crystal, space group, system, functional, remark, volume [Å³/atom], observed
PbScIO6, No. 149, -, r²SCAN, -, 14.7, -
AlWMoTi, No. 99, -, GGA-PBEsol, -, 15.4, -
α-ThSi2-type LaGe2, No. 141, -, r²SCAN, -, 24.1, -
PbSnO3, Pnma, -, HSE, -, 13.4, PbSnO3 (Fd-3m): volume = 15.39 Å³/atom (diffraction)
SnGe3C2, No. 8, at 4 GPa, HSE12s, -, 15.7, -
YPd6Zn, P4/mmm, -, GGA-PBEsol, -, 15.5, -
NiAu2Cu, Pmmm, -, GGA-PBEsol, doubtful: it relaxed to a cell whose proportions differ from the given one's by over 8%, 13.9, -
Si4GeSn3, No. 160, -1% biaxial strain in the (0001) plane, r²SCAN, -, 25.2, -